Q: What does r2SCAN+rVV10, against HSE06's band edges give for a hydrogen interstitial in N<sub>2</sub>S<sub>3</sub>O<sub>2</sub> (C2/c, No. 15)?
A: The deepest defect level measured from the nearest band edge is 0.54 eV, the depth of the donor charge transition level from the CBM is 1.60 eV, the acceptor level above the VBM is 2.05 eV and the defect formation energy of interstitial hydrogen in the +1 charge state for E<sub>F</sub> at the top of the valence band is 0.27 eV.

Q: What does r2SCAN give for a KBiO<sub>2</sub>(110) slab (C2/c, No. 15)?
A: The surface energy is 0.30 J m⁻².

Q: What does r2SCAN+rVV10 give for an ordered Sn<sub>0.75</sub>Ge<sub>0.25</sub>S<sub>2</sub>(001) slab (P2/m, No. 10)?
A: The χ (semilocal DFT) is 5.44 eV and the semilocal IP is 6.91 eV.

Task: estimate the r2SCAN result for Ru3O3F8 (C2/c).
Answer: crystallographic density D<sub>x</sub> 4.28 g/cm^3 and cohesive energy of the solid 4.09 eV per atom

Task: estimate the r2SCAN result for Hf<sub>2</sub>VCrC<sub>3</sub> (Cm, No. 8).
Answer: net magnetization 0.00 Bohr magnetons per atom

Q: What does r2SCAN+rVV10 give for MnSn<sub>5</sub>O<sub>12</sub> (Pmmm, No. 47)?
A: The first-step weight loss due to O<sub>2</sub> release is 0.8 %.

Task: estimate the r2SCAN+rVV10 result for germanium(II) sulfide (I4/m, No. 87).
Answer: net magnetization 0.00 Bohr magnetons per atom

Task: estimate the a learned potential (on structures that it relaxed and DFT didn't) result for Li<sub>2</sub>MnTiO<sub>4</sub> (Imma, No. 74) (ion: Li, by: vacancy, directions: 3).
Answer: 3D percolation barrier for lithium vacancy hopping, computed with a machine-learning force field (MLFF) 0.20 eV

Q: What does r2SCAN give for Sc2HfTiIr4 (Pmm2)?
A: The crystallographic density D<sub>x</sub> is 13.25 g/cm^3, the decomposition energy (negative if stable) is 199 meV per atom, the cohesive energy of the solid is 6.82 eV per atom and the DOS at the Fermi level is 0.72 per eV per atom.

Q: What does r2SCAN give for Ba<sub>10</sub>Ag<sub>9</sub>Te<sub>15</sub> (Cm, No. 8)?
A: The crystallographic density D<sub>x</sub> is 5.81 g/cm^3, the decomposition energy (negative if stable) is 43 meV per atom, the cohesive energy of the solid is 3.62 eV per atom and the DOS at the Fermi level is 0.28 per eV per atom.

Q: What does r2SCAN give for RaHf<sub>8</sub>C<sub>2</sub>N<sub>8</sub> (Pm, No. 6) (no spin)?
A: The crystallographic density D<sub>x</sub> is 11.18 g/cm^3, the cohesive energy of the solid is 7.26 eV per atom and the DOS at the Fermi level is 0.095 per eV per atom.

Q: What does HSE06+D3 give for KRe<sub>8</sub>Te<sub>8</sub>Se<sub>8</sub>Cl<sub>31</sub> (P1, No. 1)?
A: The net magnetization is 0.00 Bohr magnetons per atom.

Task: estimate the r2SCAN+rVV10 result for Cs2GaTaSe4S (C2).
Answer: ΔH<sub>f</sub> -1.20 eV per atom

Q: What does r2SCAN give for LuNi (Cmcm, No. 63)?
A: The mean atomic volume is 18.5 Å³/atom.

Q: What does RPBE give for LiRhZnSn (F-43m, No. 216)?
A: The RPBE ΔE<sub>ads</sub>(*H) is -0.11 eV.

Task: estimate the r2SCAN result for Sr<sub>2</sub>Al(PO<sub>4</sub>)(OH)<sub>4</sub> (I-4, No. 82).
Answer: crystallographic density D<sub>x</sub> 3.41 g/cm^3, decomposition energy (negative if stable) 15 meV per atom and cohesive energy of the solid 5.07 eV per atom

Task: estimate the r2SCAN result for a B2 iron rhodium(210) slab (Pm-3m, No. 221).
Answer: E<sub>vac</sub> − E<sub>F</sub> 4.27 eV

Q: What does PBEsol give for a Co<sub>2</sub>Ga<sub>2</sub>GeSb(0001) slab (R3m, No. 160) (no spin)?
A: The surface energy is 0.76 J m⁻².

Task: estimate the r2SCAN+rVV10 result for Cs<sub>2</sub>AgVTe<sub>4</sub> (Fddd, No. 70).
Answer: ΔH<sub>f</sub> -0.74 eV per atom

Task: estimate the r2SCAN result for FeNi<sub>2</sub>Cu (P4/mmm, No. 123).
Answer: mean atomic volume 11.1 Å³/atom

Q: What does r2SCAN give for a Li<sub>2</sub>Pt<sub>3</sub>As(0001) slab (R-3m, No. 166) (remark: on (0001), S next to Li, H to Pt)?
A: The r2SCAN activation energy for dissociation of adsorbed H<sub>2</sub>S is 0.30 eV and the transition-state energy E<sub>TS</sub> for dissociative adsorption of H<sub>2</sub>S (r²SCAN) is -0.2 eV.

Q: What does r2SCAN give for Fe3Pd (Fm-3m)?
A: The mean atomic volume is 12.9 Å³/atom.
In experiments on Fe3Pd (Pm-3m), the volume is 13.91 Å³/atom (diffraction).

Q: What does r2SCAN give for YZr<sub>2</sub>Mo<sub>4</sub>Ge<sub>2</sub>Si<sub>2</sub> (Immm, No. 71)?
A: The incompressibility is 160 GPa.

Q: What does r2SCAN give for Sr3CaHfO6 (R-3c)?
A: The crystallographic density D<sub>x</sub> is 5.75 g/cm^3, the decomposition energy (negative if stable) is 43 meV per atom and the cohesive energy of the solid is 6.09 eV per atom.